At the DFT-LDA level, ordered YSc0.5In0.5N2 [R-3m, no. 166] shows a bulk modulus of 194 GPa.

According to AM05, CuAg3Br4 [P-43m, no. 215] has a bulk modulus of 34 GPa.

At the PET-OMAD-S (machine-learned potential) level, SrCa3Zn2W2O12 [P1] shows a bulk modulus of 147 GPa.

According to PET-OMat-S (machine-learned potential), ZnSiPAs [R3m, no. 160] has a bulk modulus of 66 GPa.

At the PET-MAD-S 1.6+D3(BJ) (machine-learned potential) level, ordered Ga0.4Al0.6As [R3m, no. 160] shows a bulk modulus of 69 GPa.

According to GGA-PBEsol, FeCu [P4/mmm] has a bulk modulus of 166 GPa.

According to SevenNet-0 (machine-learned potential), ordered In0.8Ga0.2Te [R-3m, no. 166] has a bulk modulus of 32 GPa.

According to EAM (force field), PtCuAl3 [P3m1] (remark: doubtful: it relaxed to a cell whose proportions differ from the given one's by over 8%) has a bulk modulus of 87 GPa.

At the GGA-PBE level, ordered TiCoSb0.25As0.75 [P-43m, no. 215] shows a bulk modulus of 155 GPa.

At the GGA-PBE level, ordered Hf0.5Zr0.5SiS [Imma, no. 74] shows a bulk modulus of 128 GPa.

According to PET-OMAD-S (machine-learned potential), GeSi5 [C2/m, no. 12] has a bulk modulus of 84 GPa.

According to GGA-PBE, ordered In0.2Ga0.8As [Imm2, no. 44] has a bulk modulus of 58 GPa.

At the MACE-MPA-0 (machine-learned potential) level, HfZr5N6 [P-6m2, no. 187] shows a bulk modulus of 235 GPa.

At the PET-OMat-S (machine-learned potential) level, Sn3PtSe4S4 [C2/m, no. 12] shows a bulk modulus of 36 GPa.

According to PET-OMAD-S (machine-learned potential), SnPb3Ge2Si2 [Fmm2] (remark: doubtful: it relaxed to a cell whose proportions differ from the given one's by over 8%) has a bulk modulus of 45 GPa.

According to PET-OMat-S (machine-learned potential), MgHg2ZnTe4 [I-4] has a bulk modulus of 36 GPa.

At the PET-OMAD-S (machine-learned potential) level, GaAlNP [Cm] shows a bulk modulus of 114 GPa.

At the GFN1-xTB (tight binding) level, ordered W0.75Mo0.25S1.25Te0.25Se0.5 [Pm, no. 6] (remark: doubtful: it relaxed to a cell whose proportions differ from the given one's by over 8%) shows a bulk modulus of 65 GPa.

At the WC level, In2S3 [R-3c] shows a bulk modulus of 78 GPa. In experiments on In2S3 (I41/amd), the bulk modulus is 57 GPa (powder, 300 K, synchrotron X-ray diffraction in a diamond anvil cell).

At the PET-OMAD-S (machine-learned potential) level, AuCu2Sn [Ama2, no. 40] shows a bulk modulus of 108 GPa.

At the GGA-PBE level, Mg2PbO4 [Fd-3m] shows a bulk modulus of 125 GPa.

At the GFN1-xTB (tight binding) level, Ga5AlP4As2 [P3m1] shows a bulk modulus of 66 GPa.

At the SevenNet-0 (machine-learned potential) level, ordered PbHf0.5Zr0.5O3 [R3m, no. 160] shows a bulk modulus of 121 GPa.

At the PET-OMat-S+D3(BJ) (machine-learned potential) level, InGa2AlS6 [R3] shows a bulk modulus of 88 GPa.

According to PET-MAD-S 1.6 (machine-learned potential), ordered Zr0.8Ti0.2C [C2/m, no. 12] has a bulk modulus of 212 GPa.

At the PET-MAD-S 1.6 (machine-learned potential) level, Ge4TeSe3 [R3m] shows a bulk modulus of 27 GPa. Experiment gives Ge4TeSe3 (alloy, P63mc) a bulk modulus of 20 GPa (synchrotron powder XRD in a diamond anvil cell).

At the DFT-LDA level, SnGeSe2 [Pmn21] shows a bulk modulus of 39 GPa.

At the PET-OMat-S (machine-learned potential) level, ordered Hg0.8Zn0.2Se [R3m, no. 160] shows a bulk modulus of 43 GPa.

According to PET-OMat-S (machine-learned potential), CrFe2 [Fmmm, no. 69] (remark: not the ground state) has a bulk modulus of 153 GPa.

At the PET-OMat-S (machine-learned potential) level, ZrTi5N6 [C2/m, no. 12] shows a bulk modulus of 258 GPa.

According to DFT-LDA, RbKSn2O3 [R-3m, no. 166] has a bulk modulus of 37 GPa.

At the PET-MAD-S 1.6 (machine-learned potential) level, ordered Hf0.6Zr0.4N [Immm, no. 71] shows a bulk modulus of 220 GPa.